[HSE06 hybrid DFT] orthorhombic Hg6S5Se (space group No. 21): calculated lowest direct band-gap energy E_dir = 0.246 eV
[HSE06 hybrid DFT] monoclinic Bi2Te3O10 (space group No. 15), -2.25% (001) biaxial strain, out-of-plane dimension fixed: calculated lowest direct band-gap energy E_dir = 3.999 eV
[DD-PBE0] Mg2ZnHgSe4 (space group Cm), -1% uniaxial strain along [100]: calculated lowest direct band-gap energy E_dir = 1.982 eV
[GW (G₀W₀@r2SCAN)] orthorhombic ordered K2CuP0.5Sb0.5 (space group No. 38): calculated lowest direct band-gap energy E_dir = 2.030 eV
[HSE06 hybrid DFT] monoclinic ordered In0.8Al0.2N (space group No. 8), -1.5% (001) biaxial strain, out-of-plane dimension fixed: calculated lowest direct band-gap energy E_dir = 1.203 eV
[LC-ωPBE] tetragonal AgPbSeF (space group No. 129): calculated lowest direct band-gap energy E_dir = 6.851 eV
[r2SCAN meta-GGA] 2H-YCuO2 (space group No. 194), biaxially strained by -1.2% in the (10-10) plane: calculated lowest direct band-gap energy E_dir = 3.025 eV
[DFT-LDA] triclinic ordered KGaI0.5Br2.5 (space group No. 1): calculated lowest direct band-gap energy E_dir = 1.008 eV
[evGW0@r2SCAN] orthorhombic thallium vanadium fluoride TlVF8 (space group No. 38), [001] axis strained uniaxially by -1%: calculated lowest direct band-gap energy E_dir = 5.651 eV
[HSE06 hybrid DFT] CdZnSSe (space group R3m), +3.38% shear strain between [1-100] and [0001]: calculated lowest direct band-gap energy E_dir = 1.793 eV [observed: Cd0.5Zn0.5S0.5Se0.5 (wurtzite, P63mc): band gap = 2.43 eV (film, 300 K, optical transmission)]
[DFT-LDA] C8H10 (space group P21/c), at 4 GPa: calculated lowest direct band-gap energy E_dir = 3.938 eV
[GW (G₀W₀@HSE06)] monoclinic AlNbO4 (space group No. 12), [010] axis strained uniaxially by -0.75%: calculated lowest direct band-gap energy E_dir = 6.519 eV
[HSE06 hybrid DFT] wolframite-type ScNbO4 (space group No. 13): calculated lowest direct band-gap energy E_dir = 5.174 eV [observed: band gap = 4.8 eV (monoclinic wolframite-type, powder, UV-vis diffuse reflectance)]
[rev-vdW-DF2] ScInTe3 (space group Cmc21), -1.5% uniaxial strain along [100]: calculated lowest direct band-gap energy E_dir = 0.442 eV
[PBE0] hexagonal diamond Si: calculated lowest direct band-gap energy E_dir = 2.342 eV [observed: Si (diamond, Fd-3m): smallest direct gap = 3.4 eV (approximate)]
[HSE06@PBE] rhombohedral KF2H (space group No. 166): calculated lowest direct band-gap energy E_dir = 8.844 eV